Simulation summary

## Ge (P43212)
HSE06 results
atomic volume: 20.7 Å³ per atom
lab value: volume 20.45 Å³/atom (diffraction)

## TaCu2 (Fd-3m), -0.8% biaxial strain in the (110) plane
MACE-MPA-0 (machine-learned potential) results
atomic volume: 13.6 Å³ per atom

## Pt₇Ge₃Si (P6̄m2)
r2SCAN results
atomic volume: 16.1 Å³ per atom

## Ni12AlSi3 (P4/mmm), +4.5% uniaxial strain along [001]
PBEsol results
atomic volume: 10.7 Å³ per atom